Computed values

formula  symmetry  system  expt.  functional  result
MoW₂O₉  Cmmm, orthorhombic  ε_biax = +4.5% in the (001) plane, all other strains zero  -  PBEsol  average nearest-neighbor distance 1.937 angstrom; minimum first-shell distance around O 1.901 angstrom; longest O–neighbour distance in the first coordination sphere 1.976 angstrom
rock-salt YAs  -  at a pressure of 1.5 GPa  YAs (Fm-3m) at ambient pressure: volume = 24.21 Å³/atom (diffraction)  r²SCAN  volume 24 Å³/atom